DFT results

CdSn5O6 (Pmm2) / LDA / average volume per atom: 16.6 Å³/atom
PbZn₃Se₂Te₂ (Pm, #6) / PBEsol / average volume per atom: 28.1 Å³/atom
Fe₂CoPt₂Ru₃ (Pmm2, #25) / PBEsol / average volume per atom: 12.9 Å³/atom
Cs2BaPbI6 (P4/mmm) / PBE / average volume per atom: 57.3 Å³/atom
Ti2Mo2Co5Ni (P4/mmm) / SevenNet-0 (machine-learned potential) / average volume per atom: 12.6 Å³/atom
Co₃PdMn₃ (R3, #146) / PET-OMat-S (machine-learned potential) / average volume per atom: 11.8 Å³/atom
Ni₅Zn₂Al₃ (P4/mmm, #123) / PET-OMAD-S (machine-learned potential) / average volume per atom: 11.6 Å³/atom
Li₈SiO₆ (P6₃cm, #185) / LDA / average volume per atom: 8.5 Å³/atom; vs expt.: volume 9.03 Å³/atom (diffraction)
HfC (P63mc), -1.5% biaxial strain in the (0001) plane / r2SCAN / average volume per atom: 15.5 Å³/atom
HfGeO4 (P-4m2) / r2SCAN / average volume per atom: 10.5 Å³/atom; vs expt.: HfGeO4 (I41/a): volume 10.34 Å³/atom (diffraction)
AuSn2 (Fm-3m) / MS2 / average volume per atom: 24.5 Å³/atom; vs expt.: AuSn2 (Pbca): volume 23.72 Å³/atom (diffraction)
ordered Si₀.₅Ge₀.₅ (Pmma, #51) / GFN1-xTB (tight binding) / average volume per atom: 23.1 Å³/atom
Hf₂ZrNbO₈ (Pmm2, #25), biaxial ε∥ = +1%, (001) plane / PBE / average volume per atom: 11.4 Å³/atom
KLiTaNbO6 (R3) / PBE / average volume per atom: 13.0 Å³/atom
ordered PbS₀.₂₅Se₀.₇₅ (Pmm2, #25) / PET-OMAD-S (machine-learned potential) / average volume per atom: 27.8 Å³/atom
Mg₂CaSn₂S₅ (I4/mmm, #139) / SevenNet-0 (machine-learned potential) / average volume per atom: 22.4 Å³/atom
ZnAl₂SiO₆ (P-3m1, #164) / PBE+D3(BJ) / average volume per atom: 10.3 Å³/atom
InScO3 (C2/m) / LDA / average volume per atom: 12.3 Å³/atom
MgO, +0.75% strain applied along the [110] axis / CHGNet 0.3.0 (machine-learned potential) / average volume per atom: 9.7 Å³/atom; vs expt.: unstrained MgO (Fm-3m): volume 9.34 Å³/atom (diffraction)
Co₂NiCu₂ (R3m, #160) / PBEsol / average volume per atom: 10.7 Å³/atom
Pb₃Si₅C₄ (P3m1, #156), under an applied pressure of 12 GPa / SevenNet-l3i5 (machine-learned potential) / average volume per atom: 15.6 Å³/atom
AlB2-type YSi₂ / revTPSS / average volume per atom: 18.7 Å³/atom; vs expt.: volume 17.71 Å³/atom (diffraction)
In₂GaAl₄As₇ (Imm2, #44) / PET-OMAD-S (machine-learned potential) / average volume per atom: 24.3 Å³/atom
neighborite (NaMgF₃), biaxial ε∥ = +2.25%, (001) plane / r2SCAN / average volume per atom: 11.4 Å³/atom; vs expt.: unstrained NaMgF3 (Pnma): volume 11.25 Å³/atom (250 K, diffraction)
HfSi₂Ge₃ (P3m1, #156) / PBE / average volume per atom: 24.1 Å³/atom
FeCoPtNi (Pmmm, #47) / PBEsol / average volume per atom: 11.9 Å³/atom
wurtzite CdO / PBE / average volume per atom: 16.8 Å³/atom; vs expt.: CdO (Fm-3m): volume 12.94 Å³/atom (diffraction)
SbVNbO₆ (P-1, #2) / PBE+U / average volume per atom: 12.8 Å³/atom
HfZr₂NbO₈ (Pmm2, #25), biaxial ε∥ = +3.6%, (001) plane / PBE / average volume per atom: 11.9 Å³/atom
GeSnC (P3m1, #156) / PBEsol / average volume per atom: 18.4 Å³/atom
BaPtPb (P-6m2) / PBEsol / average volume per atom: 29.5 Å³/atom
IrRhPt₆ (P-6m2, #187) / PBEsol / average volume per atom: 14.8 Å³/atom